Simulation summary

Formula; Space group; System; Theory; Remark; Result; experiment
thallium hafnium oxide (Tl2HfO3); P2_1/m; point defect Mg_{i}; a hydrogen-like model (on r2SCAN+rVV10's band mass); a hydrogen-like estimate; "defect's donor level by HSE06, below the conduction-band bottom 0.01 eV; defect's deepest level by HSE06, from the nearer band edge 0.04 eV"; -
Sr16Ge15TaO48; Fm-3m; -; r2SCANh; -; formation energy -2.50 eV per atom; -
FeSbTe; P2_1/c; -; DFT (r2SCAN); -; formation energy -0.01 eV per atom; -
strontium gallium oxide (Sr3Ga2O6); I4/mmm; -; hybrid DFT (HSE06); -; "computed least direct gap 3.62 eV; computed band gap with spin-orbit coupling 2.90 eV"; -
intermetallic W31Cd; Fm-3m; (211) surface; DFT (r2SCAN); -; surface energy 3.60 J/m²; -
G-phase Sc6Co16Si7; -; (100) surface; BEEF-vdW, on RPBE's structures; -; "adsorption energy of O by BEEF-vdW -3.25 eV; adsorption energy of N by BEEF-vdW -2.66 eV; adsorption energy of N less that of O by BEEF-vdW 0.59 eV"; -
barium silver nitride (Ba3AgN); P6_3/mmc; -; DFT (r2SCAN); -; formation energy -0.40 eV per atom; -
Tl2Te5; C2/m; -; r2SCAN+rVV10; -; volume 35.0 Å³ per atom; -
yttrium palladium aluminum oxide (Y16PdAl15O48); P-1; (120) surface; DFT-PBEsol; may be polar; surface energy 1.54 J/m²; -
Ba2PbTeO6; C2/m; -; hybrid DFT (HSE06); -; formation energy -1.92 eV per atom; -
wurtzite-stannite Cu2ZnSiSe4; -; -; an optimally tuned hybrid with spin-orbit coupling; -; computed band gap 1.88 eV; band gap = 2.2 eV (wurtz-stannite, indirect, E parallel to c, extrapolated to 0 K)
Ba4Sr2Gd2Co4O15; Cc; -; r2SCAN+U; -; "density 6.30 g/cm³; energy above competing phases -24 meV/atom"; -
GeI4; P2_1/c; -; DFT (r2SCAN); -; electronic permittivity by r2SCAN 4.31; -
TlSeS2; P1; (100) surface; r2SCAN+rVV10; -; surface energy 0.19 J/m²; -
magnesium zinc sulfide (MgZn3S4); P-43m; -; a hybrid's calculation of manganese's light (HSE06 ΔSCF on r2SCAN+U's structure, scaled to measurement); -; energy of Mn²⁺'s emission 2.122 eV; -
Cu16HgCd7Si8S32; Cm; -; hybrid DFT (HSE06); -; computed band gap 2.19 eV; -